{"compound": "trigonal Hf₃Br₂Cl₄", "space_group": "P3m1", "system": "-2.25% biaxial strain in the (0001) plane", "method": "GLLB-SC", "computed lowest direct band-gap energy E_dir [eV]": 1.942}
{"compound": "orthorhombic YCuO₃", "space_group": "Pbcm", "method": "LAK", "remark": "doubtful: it includes the strain energy of another functional's geometry", "E_form [eV atom⁻¹]": -2.41}
{"compound": "In3GaP3As", "space_group": "P3m1", "method": "DFT-LDA", "mean atomic volume [Å3/atom]": 24.5}
{"compound": "monoclinic ScAuGa", "space_group": "C2/m", "method": "PET-OMAD-S (machine-learned potential)", "remark": "without LO-TO splitting", "highest Γ-point phonon frequency [cm^-1]": 240}
{"compound": "hexagonal Mn₃PbGe₂", "space_group": "P6/mmm", "method": "WC", "net magnetization [μB per atom]": 0.95}
{"compound": "β-MgMoO₄", "space_group": "C2/m", "system": "+1.5% uniaxial strain along [100]", "observed": "unstrained MgMoO4 (C2/m): band gap = 4.97 eV (single crystal, optical absorption edge)", "method": "r2SCANh", "computed VBM–CBM gap [eV]": 5.09}
{"compound": "tetragonal NdPd₂Sn₂", "space_group": "I4/mmm", "method": "HSE06 hybrid DFT", "remark": "doubtful: the run may have ended in a false, metastable or unconverged electronic or spin state", "near-Fermi-level density of states (DOS, window half-width ≈ 0.2 eV) [states/eV per atom]": 1.130, "spin polarization around the Fermi energy [%]": 55.99, "maximum site-projected spin moment [μ_B]": 3.609}
{"compound": "O1-NiO₂", "system": "-3% uniaxial strain along [0001]", "method": "LAK", "remark": "doubtful", "hole effective mass (harmonic mean over directions) [m₀]": 3.691}
{"compound": "cubic ordered Hf₀.₅Zr₀.₅W₂", "space_group": "F4̄3m", "method": "HSE06 hybrid DFT", "near-Fermi-level density of states (DOS, window half-width ≈ 0.2 eV) [states/eV per atom]": 0.316}
{"compound": "monoclinic BaV₃O₈", "space_group": "C2/m", "method": "MS0", "remark": "doubtful: it includes the strain energy of another functional's geometry", "E_form [eV atom⁻¹]": -2.76}
{"compound": "pyrite IrO₂", "system": "at 20 GPa", "observed": "IrO2 (P42/mnm) at ambient pressure: volume = 10.68 Å³/atom (diffraction)", "method": "r2SCAN meta-GGA", "mean atomic volume [Å3/atom]": 9.3}
{"compound": "Cs2TlCl3", "space_group": "Immm", "method": "DFT-LDA", "mean atomic volume [Å3/atom]": 35.3}
{"compound": "tetragonal Pd₅PbSb", "space_group": "P4/mmm", "method": "HSEsol", "computed VBM–CBM gap [eV]": 0.00}
{"compound": "orthorhombic SnPSe", "space_group": "Pnna", "method": "HSE06 hybrid DFT", "computed VBM–CBM gap [eV]": 1.91}
{"compound": "tetragonal Rb₂SnClBr₅", "space_group": "I4mm", "method": "SCAN+rVV10", "reflectance (589 nm) [%]": 12.15, "optical constant n at 589 nm": 2.069, "extinction coefficient κ (λ = 589 nm)": 0.036, "optical constant n at 193 nm": 2.114, "extinction coefficient κ (λ = 193 nm)": 0.805}
{"compound": "rhombohedral In₅N₃As₂", "space_group": "R3m", "method": "PET-OMAD-S (machine-learned potential)", "mean atomic volume [Å3/atom]": 19.9}